Compound & Space group & System & lab value & Method & Volume [Å³/atom] \\
\hline
ordered CdS0.25Se0.25Te0.5 & #156 & - & - & Stillinger-Weber (force field) & 29.9 \\
VCoSi & #62 & - & volume 12.23 Å³/atom (293 K, diffraction) & CHGNet 0.3.0 (machine-learned potential) & 12.0 \\
Ge$_{2}$Bi$_{2}$Te$_{5}$ & #8 & under biaxial strain of -0.8% in the (001) plane & - & PET-OMat-S (machine-learned potential) & 33.8 \\
Ti3Co3GeSi2 & P-62m & - & - & PET-OMat-S (machine-learned potential) & 13.3 \\
InAl$_{2}$P$_{3}$ & #156 & under biaxial strain of -1.2% in the (0001) plane & - & DFT-PBE & 22.5 \\
LiV2O4 & Fd-3m & - & volume 10.00 Å³/atom (295 K, diffraction) & DFT-PBEsol & 9.7 \\
TaMo & #221 & under biaxial strain of +1% in the (111) plane & - & vdW-DF-cx & 16.6 \\
Pt4Ni4GeSi7 & Pm & -3.6% biaxial strain in the (001) plane & - & DFT-PBE & 13.4 \\